Computed values

When Ti₂Ge in P6̄2m is calculated with HSE06, the density of states N(E) averaged over approximately EF ± 0.2 eV is 0.433 states/eV per atom.
As measured, unstrained CoSi (P213) has a highest zone-centre phonon of 420 cm⁻¹ (single crystal, infrared reflectivity). When B20 cobalt monosilicide in P2₁3 (ε = +3% along [111], all other strain components zero) is calculated with GFN1-xTB (tight binding) (remark: without LO-TO splitting), the highest phonon wavenumber at q = 0 (without LO–TO splitting) is 387 1/cm.